DFT results

* Si<sub>2</sub>CGe (Pmm2): r²SCAN density of states within about 0.2 eV of the Fermi energy 0.066 states/eV per atom
* BaS<sub>2</sub> (I4/mcm), ε<sub>biax</sub> = +1.5% in the (001) plane: DD-r2SCANH calculated VBM–CBM gap 3.00 eV [measured: BaS2 (C2/c): band gap 2.72 eV (nanostructure, diffuse reflectance)]
* wurtzite CdS, uniaxial strain ∥ [0001]: +2%: r²SCAN V/N 25.6 A^3/atom [measured: unstrained CdS (P63mc): volume 25.12 Å³/atom (diffraction)]
* RbAsS2 (Cc): GGA-PBEsol low-frequency dielectric constant 7.9
* RbF<sub>2</sub> (I4/mmm), uniaxial strain ∥ [100]: +3%: HSE06 calculated VBM–CBM gap 0.00 eV
* Ga<sub>3</sub>PAsSb (Cm): r²SCAN polycrystalline P-wave velocity 5.051 km/s, transverse wave speed c<sub>T</sub> in a polycrystalline solid 2.982 km/s, Debye temperature from elastic constants 342.3 K
* Ca2Pd3 (Immm): BEEF-vdW (remark: doubtful: it includes the strain energy of another functional's geometry) E<sub>f</sub> -0.67 eV atom⁻¹
* fluorite-type CoSi<sub>2</sub>, shear strain of +2.25% between the [110] and [001] directions: GGA-PBEsol (remark: without LO-TO splitting) top zone-centre optical mode 350 1/cm
* Pb<sub>4</sub>MgS<sub>5</sub> (R-3m), under an applied pressure of 2 GPa: r²SCAN (remark: without LO-TO splitting) top zone-centre optical mode 294 1/cm
* TiAg5 (P-62m): WC density of states within about 0.2 eV of the Fermi energy 0.783 states/eV per atom
* LaAuAs (P6<sub>3</sub>/mmc): r²SCAN frequency of the lowest Γ-point optical mode (negative values denote imaginary frequencies) -34.73 1/cm
* Sn3Ge8C (P3m1): GGA-PBEsol E<sub>f</sub> 0.34 eV atom⁻¹